{"formula": "hexagonal MoSeTe", "sg": "#186", "case": "8 GPa", "xc": "rev-vdW-DF2", "length of lattice vector a [Å]": 3.324, "unit-cell parameter c [Å]": 12.68, "density ρ [g cm⁻³]": 8.281, "avg. NN distance r_NN [Å]": 2.576, "distance from molybdenum to the closest atom in its first coordination shell [Å]": 2.518, "maximum first-shell bond length around molybdenum [Å]": 2.692}
{"formula": "orthorhombic TiTaAl4", "sg": "#38", "case": "-2% uniaxial deformation along [010]", "xc": "GGA-PBEsol", "length of lattice vector a [Å]": 3.997, "b [Å]": 3.820, "unit-cell parameter c [Å]": 12.20, "density ρ [g cm⁻³]": 6.004, "avg. NN distance r_NN [Å]": 2.697, "distance from tantalum to the closest atom in its first coordination shell [Å]": 2.709}
{"formula": "orthorhombic NiCu3", "sg": "#47", "xc": "GGA-PBE", "length of lattice vector a [Å]": 2.550, "b [Å]": 3.577, "unit-cell parameter c [Å]": 5.108, "density ρ [g cm⁻³]": 8.885, "avg. NN distance r_NN [Å]": 2.527, "distance from copper to the closest atom in its first coordination shell [Å]": 2.514}
{"formula": "rhombohedral MgScAlO4", "sg": "#160", "case": "-1.6% uniaxial deformation along [11-20]", "xc": "GGA-PBEsol", "length of lattice vector a [Å]": 3.243, "unit-cell parameter c [Å]": 24.95, "density ρ [g cm⁻³]": 3.553, "avg. NN distance r_NN [Å]": 1.927, "distance from magnesium to the closest atom in its first coordination shell [Å]": 1.944, "maximum first-shell bond length around magnesium [Å]": 1.978}
{"formula": "MoReSe4", "case": "two-dimensional structure", "xc": "GGA-PBE", "length of lattice vector a [Å]": 3.242, "b [Å]": 5.789, "avg. NN distance r_NN [Å]": 2.524, "height difference Δz between the highest and lowest atoms [Å]": 3.579}
{"formula": "orthorhombic Ni3Zn3Sn2", "sg": "#25", "case": "-1% uniaxial deformation along [001]", "xc": "GGA-PBE", "length of lattice vector a [Å]": 4.354, "b [Å]": 5.721, "unit-cell parameter c [Å]": 4.850, "density ρ [g cm⁻³]": 8.379, "avg. NN distance r_NN [Å]": 2.567, "distance from nickel to the closest atom in its first coordination shell [Å]": 2.488}
{"formula": "monoclinic Cd6S3Se2Te", "sg": "#8", "case": "-1% uniaxial deformation along [001]", "xc": "GGA-PBEsol", "length of lattice vector a [Å]": 15.80, "b [Å]": 4.281, "unit-cell parameter c [Å]": 10.04, "density ρ [g cm⁻³]": 5.354, "avg. NN distance r_NN [Å]": 2.567, "distance from selenium to the closest atom in its first coordination shell [Å]": 2.611}
{"formula": "orthorhombic Sn3SiGe4", "sg": "#38", "xc": "GGA-PBE", "length of lattice vector a [Å]": 4.287, "b [Å]": 8.584, "unit-cell parameter c [Å]": 12.19, "density ρ [g cm⁻³]": 4.994, "avg. NN distance r_NN [Å]": 2.567, "distance from tin to the closest atom in its first coordination shell [Å]": 2.631}
{"formula": "Mo3Fe3Al2C2", "sg": "P-4m2", "case": "at 8 GPa", "xc": "GGA-PBE", "length of lattice vector a [Å]": 3.954, "unit-cell parameter c [Å]": 7.824, "density ρ [g cm⁻³]": 7.242, "avg. NN distance r_NN [Å]": 2.102, "distance from molybdenum to the closest atom in its first coordination shell [Å]": 1.977, "maximum first-shell bond length around molybdenum [Å]": 2.049}
{"formula": "trigonal TiZrS4", "sg": "#156", "case": "+1.5% uniaxial deformation along [11-20]", "xc": "PBE+D3(BJ)", "length of lattice vector a [Å]": 3.520, "unit-cell parameter c [Å]": 11.39, "density ρ [g cm⁻³]": 3.598, "avg. NN distance r_NN [Å]": 2.482, "distance from titanium to the closest atom in its first coordination shell [Å]": 2.425, "maximum first-shell bond length around titanium [Å]": 2.459}
{"formula": "Sr2MgWO6", "sg": "I4/m", "case": "-0.8% uniaxial strain along [001]", "experimental value": "unstrained Sr2MgWO6 (tetragonal perovskite, I4/m): a = 5.588 Å (298 K)", "xc": "GGA-PBEsol", "length of lattice vector a [Å]": 5.569, "unit-cell parameter c [Å]": 7.906, "density ρ [g cm⁻³]": 6.492, "avg. NN distance r_NN [Å]": 2.066, "distance from oxygen to the closest atom in its first coordination shell [Å]": 1.920, "maximum first-shell bond length around oxygen [Å]": 2.060}
{"formula": "rhombohedral SnGeSe2", "sg": "#166", "xc": "GGA-PBE", "length of lattice vector a [Å]": 4.135, "unit-cell parameter c [Å]": 20.35, "density ρ [g cm⁻³]": 5.775, "avg. NN distance r_NN [Å]": 2.895}
{"formula": "orthorhombic Ca2MgPdZn", "sg": "#44", "xc": "GGA-PBEsol", "length of lattice vector a [Å]": 4.354, "b [Å]": 8.885, "unit-cell parameter c [Å]": 6.013, "density ρ [g cm⁻³]": 3.944, "avg. NN distance r_NN [Å]": 2.817}
{"formula": "SbInNi2O6", "sg": "R3", "experimental value": "a = 5.217, c = 14.017 Å (trigonal corundum-related Ni3TeO6 type, 295 K, hexagonal setting, X-ray powder diffraction)", "xc": "GGA-PBEsol", "length of lattice vector a [Å]": 5.204, "unit-cell parameter c [Å]": 13.98, "density ρ [g cm⁻³]": 6.837, "avg. NN distance r_NN [Å]": 2.019, "distance from indium to the closest atom in its first coordination shell [Å]": 2.114, "maximum first-shell bond length around indium [Å]": 2.268}
{"formula": "NaSrP", "sg": "P-62m", "case": "+0.5% biaxial strain in the (0001) plane", "xc": "GGA-PBE", "length of lattice vector a [Å]": 7.738, "unit-cell parameter c [Å]": 4.487, "density ρ [g cm⁻³]": 3.032, "avg. NN distance r_NN [Å]": 3.031, "distance from sodium to the closest atom in its first coordination shell [Å]": 2.922, "maximum first-shell bond length around sodium [Å]": 3.576}
{"formula": "LaMnGa2", "sg": "P4/mmm", "case": "-2.4% biaxial strain in the (001) plane", "xc": "GGA-PBEsol", "length of lattice vector a [Å]": 3.203, "unit-cell parameter c [Å]": 7.224, "density ρ [g cm⁻³]": 7.469, "avg. NN distance r_NN [Å]": 2.783, "distance from manganese to the closest atom in its first coordination shell [Å]": 2.651, "maximum first-shell bond length around manganese [Å]": 2.651}
{"formula": "orthorhombic silicon dioxide (SiO2)", "sg": "#33", "experimental value": "SiO2 (amorphous, fused quartz): density 2200 kg/m³, or 2.2 g/cm³ (298 K)", "xc": "GGA-PBE", "length of lattice vector a [Å]": 5.136, "b [Å]": 7.129, "unit-cell parameter c [Å]": 5.098, "density ρ [g cm⁻³]": 2.138, "avg. NN distance r_NN [Å]": 1.625, "smallest separation between any silicon atom and another atom [Å]": 1.625}
{"formula": "monoclinic Ta2VCN2", "sg": "#6", "xc": "r²SCAN", "length of lattice vector a [Å]": 5.089, "b [Å]": 2.846, "unit-cell parameter c [Å]": 5.169, "density ρ [g cm⁻³]": 11.53, "avg. NN distance r_NN [Å]": 2.059, "lattice angle β of the conventional cell [deg]": 119.4}
{"formula": "GaAlNP", "sg": "Pmm2", "xc": "GGA-PBEsol", "length of lattice vector a [Å]": 3.488, "b [Å]": 3.530, "unit-cell parameter c [Å]": 4.895, "density ρ [g cm⁻³]": 3.903, "avg. NN distance r_NN [Å]": 2.063}
{"formula": "monoclinic Ge2BiSb3Te8", "sg": "#8", "case": "+3% uniaxial deformation along [010]", "xc": "GGA-PBEsol", "length of lattice vector a [Å]": 25.80, "b [Å]": 4.377, "unit-cell parameter c [Å]": 7.311, "density ρ [g cm⁻³]": 7.018, "avg. NN distance r_NN [Å]": 2.961, "distance from antimony to the closest atom in its first coordination shell [Å]": 2.972}
{"formula": "Hg6Si2O7", "sg": "C2/m", "case": "-2% biaxial strain in the (010) plane", "experimental value": "Hg6Si2O7 (C2/m): a = 11.755, b = 7.678, c = 5.991 Å (single crystal, single-crystal X-ray diffraction, on the paper's own axes); unstrained Hg6Si2O7 (edgarbaileyite, C2/m): density 9.13 g/cm³ (X-ray density)", "xc": "GGA-PBEsol", "length of lattice vector a [Å]": 11.60, "b [Å]": 7.906, "unit-cell parameter c [Å]": 5.906, "density ρ [g cm⁻³]": 9.016, "avg. NN distance r_NN [Å]": 1.827, "distance from mercury to the closest atom in its first coordination shell [Å]": 2.110}
{"formula": "InGa2AlAs4", "sg": "Pm", "case": "+2.4% uniaxial strain along [010]", "xc": "GGA-PBEsol", "length of lattice vector a [Å]": 5.690, "b [Å]": 4.177, "unit-cell parameter c [Å]": 8.175, "density ρ [g cm⁻³]": 4.965, "avg. NN distance r_NN [Å]": 2.476, "distance from arsenic to the closest atom in its first coordination shell [Å]": 2.444}
{"formula": "monoclinic Ge9SnSi2", "sg": "#8", "xc": "r²SCAN", "length of lattice vector a [Å]": 14.98, "b [Å]": 4.016, "unit-cell parameter c [Å]": 9.628, "density ρ [g cm⁻³]": 4.944, "avg. NN distance r_NN [Å]": 2.441, "lattice angle β of the conventional cell [deg]": 106.0}
{"formula": "rhombohedral CoNi4Si10", "sg": "#166", "case": "-3% uniaxial deformation along [0001]", "xc": "GGA-PBE", "length of lattice vector a [Å]": 3.861, "unit-cell parameter c [Å]": 45.50, "density ρ [g cm⁻³]": 4.873, "avg. NN distance r_NN [Å]": 2.299, "distance from nickel to the closest atom in its first coordination shell [Å]": 2.296, "maximum first-shell bond length around nickel [Å]": 2.363}
{"formula": "hexagonal aluminum monoxycarbide (Al2CO)", "sg": "#187", "case": "3 GPa", "experimental value": "Al2CO (wurtzite type, P63mc) at ambient pressure: density 3.09 g/cm³ (X-ray density, x-ray diffraction)", "xc": "GGA-PBEsol", "length of lattice vector a [Å]": 3.433, "unit-cell parameter c [Å]": 4.050, "density ρ [g cm⁻³]": 3.294, "avg. NN distance r_NN [Å]": 1.982, "distance from aluminum to the closest atom in its first coordination shell [Å]": 1.982, "maximum first-shell bond length around aluminum [Å]": 2.025}
{"formula": "monoclinic GaAlO3", "sg": "#8", "case": "ε_biax = -1.5% in the (001) plane", "xc": "GGA-PBEsol", "length of lattice vector a [Å]": 11.88, "b [Å]": 2.938, "unit-cell parameter c [Å]": 5.777, "density ρ [g cm⁻³]": 4.905, "avg. NN distance r_NN [Å]": 1.821, "distance from oxygen to the closest atom in its first coordination shell [Å]": 1.774}
{"formula": "trigonal IrCo2", "sg": "#164", "case": "+2.4% uniaxial deformation along [0001]", "xc": "GGA-PBEsol", "remark": "not the ground state", "length of lattice vector a [Å]": 2.585, "unit-cell parameter c [Å]": 6.281, "density ρ [g cm⁻³]": 14.16, "avg. NN distance r_NN [Å]": 2.494, "distance from iridium to the closest atom in its first coordination shell [Å]": 2.585, "maximum first-shell bond length around iridium [Å]": 2.634}
{"formula": "Ge5Si3", "sg": "P3m1", "case": "-1.6% uniaxial strain along [11-20]", "xc": "GGA-PBEsol", "length of lattice vector a [Å]": 3.942, "unit-cell parameter c [Å]": 12.96, "density ρ [g cm⁻³]": 4.304, "avg. NN distance r_NN [Å]": 2.394, "distance from germanium to the closest atom in its first coordination shell [Å]": 2.398, "maximum first-shell bond length around germanium [Å]": 2.470}
{"formula": "tetragonal GeSi5N8", "sg": "#82", "case": "ε_biax = +0.8% in the (001) plane", "xc": "GGA-PBEsol", "length of lattice vector a [Å]": 6.552, "unit-cell parameter c [Å]": 6.488, "density ρ [g cm⁻³]": 3.876, "avg. NN distance r_NN [Å]": 1.754, "distance from silicon to the closest atom in its first coordination shell [Å]": 1.738, "maximum first-shell bond length around silicon [Å]": 1.766}
{"formula": "orthorhombic Zr2TiVSi4", "sg": "#25", "xc": "r²SCAN", "length of lattice vector a [Å]": 3.618, "b [Å]": 7.427, "unit-cell parameter c [Å]": 4.838, "density ρ [g cm⁻³]": 5.027, "avg. NN distance r_NN [Å]": 2.569}
{"formula": "orthorhombic KLaZr2O6", "sg": "#25", "xc": "GGA-PBE", "length of lattice vector a [Å]": 4.138, "b [Å]": 8.372, "unit-cell parameter c [Å]": 4.194, "density ρ [g cm⁻³]": 5.218, "avg. NN distance r_NN [Å]": 2.193}
{"formula": "monoclinic hafnia", "case": "ε_biax = -0.75% in the (001) plane", "experimental value": "HfO2 (P21/c): a = 5.117, b = 5.175, c = 5.291 Å (on the paper's own axes); unstrained HfO2 (monoclinic, P21/c): density 10050 kg/m³", "xc": "GGA-PBE", "length of lattice vector a [Å]": 5.102, "b [Å]": 5.151, "unit-cell parameter c [Å]": 5.357, "density ρ [g cm⁻³]": 10.07, "avg. NN distance r_NN [Å]": 2.069, "distance from hafnium to the closest atom in its first coordination shell [Å]": 2.033}